First-principles data

Zr₂CSn MAX phase(11-20) slab (space group P6₃/mmc, hexagonal), 5.0 Å slab / r2SCAN / electronic density of states near the Fermi level (within about 0.2 eV): 0.538 states/eV per atom
VHfO₄ (space group P2₁, monoclinic), point defect Va_O× (site 4 of 4), 24 atoms per supercell / PBEsol / total magnetic moment per cell: 6 μ_B / max. atomic spin moment m_s: 1.204 μ_B
Ni₂Co₃Si₁₀ (space group C2/m, monoclinic), point defect Va_Si× (site 3 of 5), 45-atom cell, μ_i = μ_i(pure element) / r2SCAN / formation enthalpy: 1.65 eV
HgZnSeTe (space group P3m1), (11-20) surface, 8.6 Å film / PBEsol+D3(BJ) / calculated E_gap: 1.12 eV
Zn₂CdSe₃ (space group P3m1, trigonal) / PBE / cell length a: 4.156 angstrom / cell parameter along the c axis: 10.26 angstrom / ρ: 5.193 g/cc / nearest-neighbor distance averaged over all atoms: 2.512 angstrom / minimum nearest-neighbour distance: 2.474 angstrom
rocksalt NiO(110) slab, 5.7 Å slab / rev-vdW-DF2 (remark: doubtful) / electronic density of states near the Fermi level (within about 0.2 eV): 0.984 states/eV per atom
In₄AsP₂Sb (space group P-42m, tetragonal) / PBEsol / bulk modulus: 56 GPa
ZnCd₂SeTe₂ (space group P3m1, trigonal), point defect S_Se, 1/4 substitution / PET-OMat-S (machine-learned potential) / substitution energy E_sub: 0.04 eV
AlGaInP₃(010) slab (space group Cm, monoclinic), 8.0 Å slab / LAK / calculated E_gap: 1.97 eV
AlIn₂As₃(11-20) slab (space group P3m1, trigonal), 4.3 Å slab / PBE / electron affinity (EA): 3.61 eV
MoWS₂Te₂ (space group Pm, monoclinic) / LDA / electronic density of states near the Fermi level (within about 0.4 eV): 0.312 states/eV per atom
Sn₂MgO₃(010) slab (space group P2₁/m, monoclinic), 4.0 Å slab / PBE / nearest-neighbor distance averaged over all atoms: 2.094 angstrom / film thickness (nucleus to nucleus): 2.363 angstrom / minimum nearest-neighbour distance: 2.048 angstrom
ordered AlAs₀.₅Sb₀.₅ (space group P-4m2, tetragonal), point defect Va_As×, 32 atoms per supercell / PBEsol (remark: doubtful) / total magnetic moment per cell: 0.243 μ_B / max. atomic spin moment m_s: 0.008 μ_B
In4BiP3 (space group I4mm) / PBEsol / ΔE_mix vs. P4/nmm InBi and P4/nmm InP: 45.37 meV/atom
Ga₃InTeSe₃ (space group P3m1, trigonal), point defect P_Te, ε_biaxial = -0.75%, strain plane (0001) in the ordered-cell basis, doping level 1/4 / r²SCAN+D3(BJ)-ATM (remark: doubtful) / substitution energy E_sub: 0.88 eV
MgZnO2 (space group R-3m) / PBEsol / calculated largest E_g near the Fermi energy: 2.597 eV / calculated E_LUMO − E_HOMO: 2.597 eV; vs measured: MgZnO2 (alloy, P63mc): band gap 4.5 eV (film)
Ag2Al3 (space group C2/m), (001) surface, 5.0 Å film / r2SCAN / vacuum work function: 4.37 eV
In, (0001)-oriented slab, ~8 Å thick, outermost In replaced by Ag / PBEsol / electronic density of states near the Fermi level (within about 0.2 eV): 0.362 states/eV per atom
orthorhombic ZrSrO₃(001) slab (space group Pnma, orthorhombic), 5.8 Å slab / r²SCAN+rVV10 / electron affinity (EA): 1.75 eV
Ti₂LiO₄ (space group I4₁/amd, tetragonal), point defect Li_Ti×, 28 atoms per supercell / PBEsol / mean outward displacement of first-shell atoms from the defect site: 0.105 angstrom / greatest distance moved by any host atom: 0.143 angstrom
4H-Ge(0001) slab, H-terminated 20.0 Å slab / HSEsol / ionisation energy: 4.67 eV
NbYBa₂O₆ (space group Fm-3m, cubic) / SevenNet-0+D3(BJ) (machine-learned potential) / formation energy: -3.16 eV atom⁻¹
MoTa, (010)-oriented slab, slab thickness ca. 14 Å, Miller indices {110} in the underlying cubic lattice, Nb substitution at the outermost Ta positions / PBEsol / calculated E_gap: 0.00 eV
Ga₂LiNaTe₄(100) slab (space group I-4, tetragonal), 10.1 Å slab / PBEsol / ionisation energy: 5.26 eV